First-principles data

Within DFT (r2SCAN), CaPt2B [P6222, #180] is found to have a V/N of 16.2 Å³ per atom. Within r2SCAN+rVV10, Ag3AuS2 [R-3m] (no spin) is found to have a V/N of 27.9 Å³ per atom. In experiments on Ag3AuS2 (P4132), the volume is 19.13 Å³/atom (diffraction). Within r2SCAN+rVV10, Ga2SnTe [I-42d, #122] is found to have a V/N of 29.5 Å³ per atom. Within r2SCAN+U+rVV10, Cu2FeO4 [Imma] is found to have a V/N of 10.1 Å³ per atom. Within DFT (r2SCAN), CaAs3 [P-1, #2] is found to have a V/N of 23.4 Å³ per atom. As measured, CaAs3 (P-1) has a volume of 22.86 Å³/atom (diffraction). BaCrF5 [P212121] was studied in r2SCAN+U, where its V/N equals 14.0 Å³ per atom. brownmillerite (C4AF) was studied in r2SCAN+U, where its V/N equals 12.0 Å³ per atom. B20 cobalt monogermanide [P213, #198] was studied in DFT (r2SCAN), where its V/N equals 12.1 Å³ per atom. Within DFT (r2SCAN), VCo2Pt [R-3m, #166] is found to have a V/N of 12.5 Å³ per atom. Within DFT (r2SCAN), KZnP [P63/mmc, #194] is found to have a V/N of 24.2 Å³ per atom. In the lab, it shows a volume of 24.48 Å³/atom (diffraction). Within DFT (r2SCAN), YMoF6 [R-3, #148] is found to have a V/N of 18.2 Å³ per atom. Within rev-vdW-DF2, Bi2GeTe4 [R-3m] is found to have a V/N of 32.5 Å³ per atom. As measured, it has a volume of 29.61 Å³/atom (diffraction). Within DFT (r2SCAN), alpha-ThSi2-type lanthanum digermanide [I41/amd, #141] is found to have a V/N of 24.1 Å³ per atom. Within DFT (r2SCAN), CsBa2Al2F11 [I4/mmm, #139] is found to have a V/N of 16.3 Å³ per atom. Within DFT (r2SCAN), YRh3B2 [P6/mmm] is found to have a V/N of 13.1 Å³ per atom. Within DFT (r2SCAN), BaZn2O3 [Cmc21] is found to have a V/N of 14.9 Å³ per atom. Within DFT (r2SCAN), BeB12C2 [R-3m, #166] is found to have a V/N of 7.4 Å³ per atom. Within r2SCAN+rVV10, Sc2Si [Pnma, #62] is found to have a V/N of 20.3 Å³ per atom. Sr3Fe3TaSi2O14 [P321] was studied in r2SCAN+U, where its V/N equals 13.4 Å³ per atom. Within DFT (r2SCAN), Sc4SiS2 [Pnma] (no spin) is found to have a V/N of 19.4 Å³ per atom. Cu2HgSiTe2Se2 [C2, #5] was studied in r2SCAN+rVV10, where its V/N equals 24.8 Å³ per atom. LiGe3SbTe5 [R3m] was studied in HSE06+D3, where its V/N equals 25.6 Å³ per atom. Within hybrid DFT (HSE06), Ag3MnCl6 [P21/c] is found to have a V/N of 24.3 Å³ per atom. Cs2LiScCl6 [R-3m] was studied in DFT (r2SCAN), where its V/N equals 27.8 Å³ per atom. As measured, it has a volume of 27.66 Å³/atom (diffraction).